Calculated properties

DFT-LDA predicts that MgMn$_{2}$Se$_{4}$ (Fd-3m, #227) has a formation energy per atom of -0.48 eV per atom.
r2SCAN meta-GGA gives KBiHf2O6 (Pmm2) (at 2.5 GPa) a computed bandgap energy of 3.95 eV.
mBJ predicts that MgCdZn$_{8}$Se$_{10}$ (P3m1, #156) has a computed min. direct gap of 2.401 eV.
HSE06@PBE predicts that Pb$_{2}$ZrHfO$_{6}$ (R3m, #160) has a computed bandgap energy of 4.10 eV.
PET-MAD-S 1.6 (machine-learned potential) predicts that 4H-ZnS has a mean atomic volume of 19.6 Å3/atom. Experimentally, ZnS (P63mc) has a volume of 19.81 Å³/atom (4-layer polytype, diffraction).
DFT (PBEsol) gives Sc$_{2}$Y$_{2}$AlN$_{5}$ (R3m, #160) (fixed Sc$_{2}$In$_{2}$AlN$_{5}$ cell) a density of states within about 0.2 eV of the Fermi energy of 0.018 states/eV per atom.
PBE+D3(BJ) gives ordered NbS$_{0.75}$Se$_{1.25}$ (P3m1, #156) ((0001) biaxial strain, ε$_{∥}$ = +3%, ε$_{⊥}$ = 0) a mean distance to the closest neighbouring atom of 2.553 Å, a shortest Nb–neighbor distance in the first coordination shell of 2.487 Å and a d$_{max}$ from Nb to its first coordination shell of 2.629 Å.
DFT (PBEsol) gives Na$_{2}$CdSiO$_{4}$ (C222$_{1}$, #20) a mean atomic volume of 14.2 Å3/atom.
r²SCANh gives InGa5As3P3 (P3m1) a computed bandgap energy of 1.19 eV.
SevenNet-0 (machine-learned potential) gives Cu$_{2}$GaInO$_{4}$ (P-3m1, #164) a formation energy per atom of -1.22 eV per atom.
DFT (PBE) gives Ga$_{2}$AlInO$_{6}$ (R3, #146) (-3% (0001) biaxial strain) a lattice parameter a of 4.989 Å, a lattice parameter c of 13.96 Å, a calculated density of 6.248 g/cm³, a mean distance to the closest neighbouring atom of 1.924 Å, a shortest Ga–neighbor distance in the first coordination shell of 1.921 Å and a d$_{max}$ from Ga to its first coordination shell of 2.087 Å.
DFT (PBEsol) predicts that RhIr$_{5}$Al$_{6}$ (P4/mmm, #123) (fixed RhCo$_{5}$Al$_{6}$ cell) has a mean distance to the closest neighbouring atom of 2.463 Å and a ⟨d$_{NN}$⟩ (Ir site, 8-fold coordination) of 2.474 Å.
MACE-MPA-0 (machine-learned potential) predicts that RbOs2O6 (Fd-3m) (-2.25% biaxial strain in the (001) plane) has an E$_{strain}$ of 8.888 meV atom⁻¹ and an average in-plane stress (tensile positive) of -4.324 GPa.
DFT (PBEsol) predicts that ordered In$_{1.5}$Ga$_{0.5}$O$_{3}$ (R32, #155) (+2.25% (10-10) biaxial strain) has a computed bandgap energy of 1.10 eV.
r2SCAN meta-GGA gives Cu2ZnTiS4 (I-42m, No. 121) (remark: doubtful) a hole effective mass (harmonic mean over directions) of 2.526 m_0.
DFT (PBE) gives rock-salt SrSe (Fm-3m) a CBM effective mass of 0.40 m_0.